Simulation summary

Q: What does DFT (PBE) give for Sr3NbRu2O9 in Cmmm (+2% isotropic strain within the (001) plane)?
A: The lattice parameter a is 5.761 angstrom, the cell parameter along the b axis is 17.30 angstrom, the lattice parameter c is 3.949 angstrom, the ρ is 5.921 g cm⁻³, the mean distance to the closest neighbouring atom is 2.151 angstrom and the minimum first-shell distance around O is 1.975 angstrom.

Q: What does DFT-LDA give for PdPt2Ni in Pmmm (uniaxially strained by -3.6% along [010])?
A: The DOS near EF (about ±0.2 eV) is 1.708 states/eV per atom, the average Fermi velocity is 2.808 10⁵ m/s and the largest atomic spin magnetic moment is 0.000 μB.

Task: estimate the DFT-LDA result for CoSbS in P213.
Answer: calculated E_gap 0.50 eV
When CoSbS (pararammelsbergite type, Pbca) is measured, the band gap is 0.5 eV (thermal gap, from data above 600 K, resistivity vs temperature).

Task: estimate the r2SCAN meta-GGA result for Li4MnTeO6 in C2.
Answer: largest atomic spin magnetic moment 4.510 μB

Q: What does Stillinger-Weber (force field) give for zinc-blende CdS in F-43m?
A: The average volume per atom is 24.8 Å³/atom.
Experimentally, CdS (F-43m) has a volume of 24.81 Å³/atom (diffraction).

Q: What does PBEsol+D3 give for In8N7Sb in Cm?
A: The DOS near EF (about ±0.4 eV) is 0.090 states/eV per atom.

Q: What does HSE06@PBE give for a sheet of InS?
A: The calculated E_gap is 2.41 eV.

Q: What does DFT (PBEsol) give for PbGe4Se3Te2 in R3m?
A: The average volume per atom is 24.8 Å³/atom.

Task: estimate the DFT (PBEsol) result for Ni2CuSn in R3m (+2% isotropic strain within the (0001) plane).
Answer: strain perpendicular to the (0001) plane -1.391 %

Task: estimate the DFT (PBE) result for NaMgBO3 in C2/c (+1% axial strain along [100] at fixed cross-section).
Answer: lowest optical phonon frequency at Γ (imaginary shown as negative) 54.55 cm⁻¹, mean electronic dielectric constant ε∞ 2.705 and static refractive index n(0) averaged over directions 1.645

Task: estimate the DFT-LDA result for TaWC2 in R-3m (strained +1.12% in shear between [11-20] and [0001]).
Answer: DOS near EF (about ±0.2 eV) 0.373 states/eV per atom, average Fermi velocity 7.506 10⁵ m/s, total energy per atom referenced to zero strain 1.136 meV per atom and shear stress σs 3.164 GPa

Task: estimate the DFT (PBEsol) result for ScNbS4 in I-4.
Answer: formation energy from the elements -1.04 eV/atom

Task: estimate the DFT (PBEsol) result for HfTiGe2Si2 in F222 (-0.8% isotropic strain within the (010) plane).
Answer: DOS near EF (about ±0.2 eV) 0.335 states/eV per atom, total energy per atom referenced to zero strain 2.457 meV per atom and average of the two in-plane principal stresses (tension taken as positive) -3.189 GPa

Q: What does SevenNet-l3i5 (machine-learned potential) give for Mn2BiAs in P-6m2?
A: The lowest optical phonon frequency at Γ (imaginary shown as negative) is 106.5 cm⁻¹.

Q: What does SevenNet-l3i5 (machine-learned potential) give for LiAg2 in P2/m (remark: without LO-TO splitting)?
A: The top zone-centre optical mode is 353 cm⁻¹.

Task: estimate the DFT (PBEsol) result for La2ZnSiO6 in P4/mmm.
Answer: electron effective mass m* 0.55 m0

Task: estimate the DFT (PBEsol) result for InAlO3 in R32 (remark: without LO-TO splitting).
Answer: top zone-centre optical mode 668 cm⁻¹

Q: What does r2SCAN meta-GGA give for Mn3Co3Pt2 in P4mm (-2% isotropic strain within the (001) plane) (remark: not the ground state)?
A: The DOS near EF (about ±0.2 eV) is 0.507 states/eV per atom, the spin polarization near the Fermi level is -33.21 %, the largest atomic spin magnetic moment is 3.864 μB and the average of the two in-plane principal stresses (tension taken as positive) is -2.046 GPa.

Task: estimate the rev-vdW-DF2 result for WMoTe4 in P-6m2.
Answer: lattice parameter a 3.535 angstrom, lattice parameter c 14.09 angstrom, ρ 8.607 g cm⁻³ and mean distance to the closest neighbouring atom 2.734 angstrom

Q: What does DFT (PBEsol) give for BaAl2 in Fd-3m?
A: The Poisson's ratio (Voigt–Reuss–Hill average) is 0.209, the longitudinal wave velocity of the polycrystalline aggregate is 4.619 km s⁻¹, the isotropic aggregate VS is 2.800 km s⁻¹ and the ΘD (elastic) is 316.6 K.

Task: estimate the DFT-LDA result for fluorite-type LaH2.
Answer: compression modulus 70 GPa
When LaH2 (Fm-3m) is measured, the bulk modulus is 66.7 GPa (at room temperature, by high-pressure x-ray diffraction).

Q: What does rVV10 give for NbSnSe3Te in P3m1?
A: The formation energy from the elements is -0.31 eV/atom.

Q: What does AM05 give for SbTe3 in R3m?
A: The average volume per atom is 30.8 Å³/atom.

Task: estimate the DFT (PBEsol) result for MnFeB2 in P21/m ((001) in-plane biaxial strain of +1%, no out-of-plane cell relaxation).
Answer: net magnetization 0.78 μB/atom
Measurements on unstrained MnFeB2 (alloy, Pnma) find a saturation moment per atom of 0.6816 μB (magnetometry).